First-principles data

| crystal | space group | case | observed | functional | V/N [A^3/atom] |
|---|---|---|---|---|---|
| tetragonal Cu(OH)Br | I4/mmm | - | - | r2SCAN+rVV10 | 12.5 |
| cubic TiVMn2 | Fm-3m | - | - | DFT-r2SCAN | 13.1 |
| CsRaLaMoO6 | F-43m | - | - | DFT-HSE06 | 16.3 |
| orthorhombic MgPtSn2 | Cmcm | - | - | DFT-r2SCAN | 21.4 |
| cubic iron disilicide | Fm-3m | - | FeSi2 (P4/mmm): volume 12.88 Å³/atom (diffraction) | DFT-r2SCAN | 12.9 |
| rhombohedral MgMo2CN2 | R-3m | - | - | DFT-r2SCAN | 9.8 |
| Y2MoO5(O2) | P21 | - | - | r2SCAN+rVV10 | 12.7 |
| orthorhombic MgNiAs | Pnma | - | - | DFT-r2SCAN | 14.9 |
| chalcopyrite zinc silicon nitride | - | - | - | DFT-r2SCAN | 10.2 |
| hexagonal Mg2In2Te5 | P63/mmc | without spin polarization | - | r2SCAN+rVV10 | 32.3 |
| hexagonal CaNi2 | P6/mmm | - | - | DFT-r2SCAN | 17.7 |
| hexagonal ZnGa2O2 | P63/mmc | - | - | DFT-r2SCAN | 13.9 |
| orthorhombic Sr2ZrSe4 | Pnma | - | - | DFT-r2SCAN | 28.4 |
| Fe3Ru3Ag | Pmm2 | - | - | DFT-r2SCAN | 13.4 |
| fluorite-type lead dioxide | - | - | PbO2 (P42/mnm): volume 13.88 Å³/atom (diffraction) | DFT-r2SCAN | 12.5 |
| orthorhombic Cr2SnO5 | Pnna | - | - | r2SCAN+U+rVV10 | 10.6 |